DFT results

[DFT (r2SCAN)] NbOCl2 (Pmn21): average volume per atom = 21.4 Å3/atom
[DFT (r2SCAN)] SnYRbF6 (P21/m, monoclinic): average volume per atom = 17.7 Å3/atom
[DFT (r2SCAN)] BaBr2Cl4 (I422, tetragonal): ε∞ = 4.09, lowest zone-center optical phonon frequency = 13 cm^-1, wavenumber of the highest vibrational mode at the Brillouin zone center with TO–LO splitting = 300 cm^-1
[DFT (PBEsol)] BiCu2Pt (F-43m, cubic): density = 13.51 g/cm3, total DOS at the Fermi energy = 0.22 per eV per atom
[DFT (r2SCAN)] RhCaN (P42/mmc, tetragonal): magnetic moment = 0.00 μB per atom
[DFT (r2SCAN)] TiCaN2 (P4/nmm, tetragonal): splitting between the top two valence bands at the VBM = 0.00 eV, closest approach in energy of the next band to the lowest conduction band in the vicinity of the CBM = 1.74 eV, minimum splitting between the top two valence bands near the VBM = 0.00 eV, larger of the average electron and hole effective masses = 0.58 m0
[r2SCAN+U] MoLiF6 (P-1, triclinic): density = 3.53 g/cm3, signed distance to the hull of all other phases (positive above) = -26 meV/atom
[r2SCAN+rVV10] NaCl (F-43m, cubic): magnetic moment = 0.00 μB per atom
[DFT (PBEsol)] PdSb2 (Fm-3m, cubic): average volume per atom = 23.3 Å3/atom [experiment: PdSb2 (Pa-3): volume 22.51 Å³/atom (diffraction)]
[DFT (r2SCAN)] Pd3Ge (Pbam, orthorhombic): E_f = -0.29 eV per atom
[the Bethe-Salpeter equation (on r2SCAN's bands)] monoclinic Ag2CO3: BSE binding energy of the lowest singlet exciton = 0.454 eV, offset above S1 of the lowest singlet exciton that is not optically dark = 0.000 meV, singlet–triplet energy gap ΔEST = 384.8 meV
[DFT (r2SCAN)] β-NaFeO2-type MgSiN2 (remark: with a line 89% as strong at 906 cm⁻¹): position of the strongest infrared absorption line in the range 770 to 1250 cm⁻¹ = 850 cm^-1
[hybrid DFT (HSE06)] Y2SiCl2 (R-3m): calculated band gap Eg = 0.33 eV
[DFT (r2SCAN)] Li2Rh6B3 (P-6m2): magnetic moment = 0.00 μB per atom
[HSE06 with spin-orbit coupling] Pb2Rb2O3 (I213, cubic): HSE06-calculated overall uniaxial share of spin polarisation at the conduction band edge = 33 %, HSE06 lowest direct band gap minus fundamental band gap, both including spin–orbit coupling = 0.00 eV, valley splitting energy at the top of the valence band with the HSE06 hybrid functional = 0.000 meV
[DFT (r2SCAN)] scheelite-type ReCsO4: magnetic moment = 0.00 μB per atom
[DFT (r2SCAN)] gamma-MgH2, (010) slab: valence band maximum below the vacuum level = 6.30 eV
[DFT (r2SCAN)] LaB2N3 (P63/mcm): average volume per atom = 11.6 Å3/atom
[r2SCAN+rVV10] PdCs2Cl5 (P4/mmm, tetragonal): E_f = -1.61 eV per atom
[Boltzmann equation in PET-MAD, on a structure that the potential relaxed and DFT didn't] Al2SrAs2 (R-3m, rhombohedral), temperature: 300, grain: 50: orientationally averaged κph at T = 300 K from the BTE with MLIP force constants = 12.26 W/m-K, lattice contribution to the thermal conductivity at 300 K, maximum over all directions (Boltzmann transport, machine-learnt potential) = 13.64 W/m-K, smallest eigenvalue of κ_lat (ML potential, phonon BTE, T = 300 K) = 9.50 W/m-K, κL,max/κL,min at 300 K (MLIP, BTE) = 1.44, mean phonon thermal conductivity κph at 300 K for isotopically pure material (Boltzmann transport, machine-learned force field) = 12.31 W/m-K, average phonon linewidth-to-frequency ratio at 300 K from the Boltzmann transport equation with a machine-learned interatomic potential = 0.8 %
[DFT (r2SCAN)] LuCsF4 (P21/c, monoclinic): average volume per atom = 19.6 Å3/atom
[r2SCAN+rVV10] BeCsH3 (Immm, orthorhombic): signed distance to the hull of all other phases (positive above) = -2 meV/atom
[r2SCAN+rVV10] PbIBr (Pnma, orthorhombic) (remark: without LO-TO splitting): highest optical phonon frequency at Γ = 135 cm^-1
[phonons alone in PBEsol, at 300 K] Rh3LuC (Pm-3m, cubic): electron mean free path λ (300 K) = 56.4 nm